| Compound | Space group | Case | Theory | Remark | Result | measured |
|---|---|---|---|---|---|---|
| Y2Rh3Ge5 | Ibam | - | DFT (r2SCAN) | the magnetic order is undecided | highest magnetic moment on any atom 0.11 Bohr magnetons; saturation magnetisation μ_0M_s 0.01 T; abs(P(EF)) 9 %; E(lowest non-FM order) − E(FM) 0.0 meV per magnetic atom | - |
| Mn4Se5 | C2/m | - | DFT (r2SCAN) | - | atomic volume 21 Å³ per atom | - |
| Au2V2F15 | P-1 | - | r2SCAN+U | the magnetic order is undecided | highest magnetic moment on any atom 0.54 Bohr magnetons; saturation magnetisation μ_0M_s 0.00 T; E(lowest non-FM order) − E(FM) -1 meV per magnetic atom | - |
| KMnFeO4 | P1 | - | r2SCAN+U | - | D_calc 3.76 g/cm³; signed distance to the hull of all other phases (positive above) -12 meV atom⁻¹ | - |
| MgNiO2 | P4/mmm | - | r2SCAN+U | - | formation enthalpy -2.2 eV/atom | - |
| Gd4O2N2Se | R-3m | - | DFT (r2SCAN) | - | total magnetic moment per atom 0.0 μB per atom | - |
| K3Au5Pb | Imma | - | DFT (r2SCAN) | - | formation enthalpy -0.4 eV/atom | - |
| RbPt2CdIn | I-4m2 | - | DFT (r2SCAN) | - | total magnetic moment per atom 0.0 μB per atom | - |
| Li2MgGe | Fm-3m | - | hybrid DFT (HSE06) | - | computed bandgap energy 0.0 eV | - |
| CoRu4Al5 | P4/mmm | - | DFT (r2SCAN) | - | total magnetic moment per atom 0.0 μB per atom | - |
| Pd3S4Br2 | C2/m | - | hybrid DFT (HSE06) | - | computed lowest direct bandgap 1.66 eV | - |
| Cs2PtAs2 | Cmcm | - | hybrid DFT (HSE06) | - | computed bandgap energy 1.4 eV | - |
| Ti3Pt3ZnSb2 | Imm2 | - | DFT (r2SCAN) | - | D_calc 10.01 g/cm³; signed distance to the hull of all other phases (positive above) -31 meV atom⁻¹; cohesive energy of the solid 5.05 eV/atom | - |
| AuTeS | P-1 | - | r2SCAN+D4 | - | D_calc 7.94 g/cm³; signed distance to the hull of all other phases (positive above) 146 meV atom⁻¹; electronic DOS g(EF) 0.46 per eV per atom | - |
| YRhSn | P-62m | - | r2SCAN+rVV10 | - | total magnetic moment per atom 0.0 μB per atom | - |
| PbCdTi2O6 | P-3 | - | DFT (r2SCAN) | - | atomic volume 14 Å³ per atom | - |
| NiPtSi | P4/nmm | - | DFT (r2SCAN) | - | formation enthalpy -0.7 eV/atom | - |
| Ce3InH | Pm-3m | - | DFT (PBE) | - | total magnetic moment per atom 0.8 μB per atom | - |
| Rb2K2ZnP2 | R-3m | - | LAK | - | total magnetic moment per atom 0.0 μB per atom | - |
| Ba2TaMoO6 | Cmcm | - | DFT (r2SCAN) | - | total magnetic moment per atom 0.0 μB per atom | - |
| CH5PO | C2/m | - | HSE06+D3 | - | computed lowest direct bandgap 3.87 eV; D_calc 1.32 g/cm³ | - |
| Li2ZrBr4Cl2 | C2/c | - | DFT (r2SCAN) | - | D_calc 3.39 g/cm³; signed distance to the hull of all other phases (positive above) 3 meV atom⁻¹; cohesive energy of the solid 3.69 eV/atom | - |
| Cs4NiO5 | P-1 | - | r2SCAN+U | the magnetic order is undecided | total magnetic moment per atom 0.1 μB per atom | - |
| Ce2Ni21B6 | Fm-3m | - | DFT (r2SCAN) | - | total magnetic moment per atom 0.0 μB per atom | - |
| Dy3TiBi5 | Pbcm | - | r2SCAN+rVV10 | - | atomic volume 29 Å³ per atom | - |
| KPF6 | R-3 | - | r2SCAN+rVV10 | - | D_calc 3.09 g/cm³; signed distance to the hull of all other phases (positive above) -204 meV atom⁻¹; cohesive energy of the solid 4.29 eV/atom | KPF6 (phase not stated): density = 2.55 g/cm³ (298 K) |
| CuAu7 | I4/mmm | - | DFT (r2SCAN) | - | atomic volume 17 Å³ per atom | - |
| Co3Ni2Be4P | P4mm | - | DFT (r2SCAN) | - | D_calc 6.81 g/cm³; signed distance to the hull of all other phases (positive above) 20 meV atom⁻¹; cohesive energy of the solid 4.61 eV/atom; electronic DOS g(EF) 0.31 per eV per atom | - |
| TaCo2B4 | P-4m2 | - | DFT (r2SCAN) | - | rigidity modulus 199 GPa; Young's modulus of elasticity 493 GPa | - |
| Ba2YbNbO6 | Fm-3m | - | DFT (r2SCAN) | - | formation enthalpy -3.3 eV/atom | - |
| RbSn | P-43m | - | DFT (r2SCAN) | - | atomic volume 47 Å³ per atom | RbSn (I41/acd): volume = 41.50 Å³/atom (295 K, diffraction) |
| CoRhGe2 | P21/m | NM calculation | DFT (r2SCAN) | - | rigidity modulus 66 GPa; Young's modulus of elasticity 176 GPa | - |